{"formula": "AuGeP2", "sg": "I-42d", "case": "(110) surface, 9.8 Å film", "xc": "HSE06", "calculated E_gap [eV]": 0.0}
{"formula": "monoclinic Na2TlAs(010) slab", "sg": "P2_1/m", "case": "6.8 Å film", "xc": "r2SCAN", "calculated E_gap [eV]": 0.9}
{"formula": "orthorhombic SrPtAuAl5(100) slab", "sg": "Imm2", "case": "10.3 Å film", "xc": "PBEsol", "calculated E_gap [eV]": 0.0}
{"formula": "hexagonal Zr3NbC2N2(11-20) slab", "sg": "P-6m2", "case": "6.3 Å film", "xc": "HSE06", "calculated E_gap [eV]": 0.0}
{"formula": "rhombohedral YAgSSe(10-11) slab", "sg": "R-3m", "case": "11.2 Å film", "xc": "HISS", "calculated E_gap [eV]": 2.6}
{"formula": "hexagonal Sr2Pd6Cu3Ag", "sg": "P-6m2", "xc": "PBEsol", "calculated E_gap [eV]": 0.0}
{"formula": "tetragonal Hf3RuZn2", "sg": "P4/mmm", "xc": "HSE06", "calculated E_gap [eV]": 0.0}
{"formula": "orthorhombic CuBiSF2(100) slab", "sg": "Cmcm", "case": "7.7 Å film", "xc": "HSE06", "calculated E_gap [eV]": 3.4}
{"formula": "face-centered cubic zirconium(110) slab", "case": "7.9 Å film", "xc": "HSE06", "calculated E_gap [eV]": 0.0, "experimental value": "bulk Zr (hexagonal, P63/mmc): band gap 0 eV (a metal, no gap)"}
{"formula": "monoclinic Ni3PdGe4", "sg": "Cc", "xc": "PBEsol", "calculated E_gap [eV]": 0.0}
{"formula": "tetragonal Ti2Co(100) slab", "sg": "I4/mmm", "case": "11.8 Å film", "xc": "HSE06", "calculated E_gap [eV]": 0.0, "experimental value": "bulk Ti2Co (Fd-3m): band gap 0 eV (a metal, no gap)"}
{"formula": "CoCu4", "case": "thin (0001)-oriented layer, about 10 Å thick ({111} on the underlying cubic axes), with Fe for the outermost Cu", "xc": "HSE03", "calculated E_gap [eV]": 0.0}
{"formula": "rock-salt aluminum nitride", "xc": "LC-ωPBE", "calculated E_gap [eV]": 11.7, "experimental value": "AlN (2H, P63mc): band gap 6.2 eV (300 K)"}
{"formula": "rhombohedral ordered In0.8Al0.2As0.6Sb0.4(11-20) slab", "sg": "R3m", "case": "6.5 Å film", "xc": "r2SCAN", "calculated E_gap [eV]": 0.6}
{"formula": "monoclinic Bi2InO4F(010) slab", "sg": "C2/m", "case": "8.5 Å film", "xc": "HSE06", "calculated E_gap [eV]": 2.9}
{"formula": "L12 Fe3Ge(311) slab", "case": "6.5 Å film", "xc": "EV93", "calculated E_gap [eV]": 0.0}